Q: What does DFT-LDA give for Pb3SSe2 (space group Immm)?
A: The E_f is -0.54 eV per atom.

Task: estimate the GGA-PBEsol result for cubic perovskite LaAlO3 (biaxial ε∥ = -0.75%, (001) plane).
Answer: ρ_calc 6.686 g/cm³, ⟨dNN⟩ 2.031 Å, distance from oxygen to the closest atom in its first coordination shell 1.871 Å, d_max from O to its first coordination shell 1.896 Å and strain along the (001) plane normal 0.560 %
Experiment gives unstrained LaAlO3 (rhombohedral perovskite, R-3c) a density of 6.51 g/cm³.

Task: estimate the Tersoff (force field) result for ordered Si0.125Ge0.875 (space group Amm2).
Answer: V/N 22.3 Å³/atom

Q: What does r²SCAN give for Si (space group Ia-3)?
A: The incompressibility is 93 GPa.
Measurements on Si (Ia-3) find a bulk modulus of 117 GPa (Si-III (bc8), pressure derivative fixed at 5, compression).

Task: estimate the PET-OMat-S (machine-learned potential) result for NiB (space group P6_3/mmc) ((0001) plane strained biaxially by +3%, remaining dimensions unchanged).
Answer: lowest q = 0 optical phonon frequency ν_opt (minus sign if imaginary) 173.1 1/cm

Q: What does DFT-LDA give for ordered Zn0.5Cd0.5Ga0.5Al1.5O4 (space group R3m) (biaxial ε∥ = -1.5%, (0001) plane)?
A: The calculated direct gap Eg,dir is 2.908 eV.

Q: What does GGA-PBE give for Fe4Co (space group Fmmm)?
A: The a is 2.839 Å, the lattice parameter b is 4.019 Å, the lattice parameter c is 20.12 Å, the ρ_calc is 8.166 g/cm³, the ⟨dNN⟩ is 2.454 Å and the distance from cobalt to the closest atom in its first coordination shell is 2.449 Å.

Task: estimate the GGA-PBE result for ScNbO4 (space group P-4m2) (at 6 GPa).
Answer: calculated Eg 1.86 eV
As measured, ScNbO4 (monoclinic wolframite-type, P2/c) at ambient pressure has a band gap of 4.8 eV (powder, UV-vis diffuse reflectance).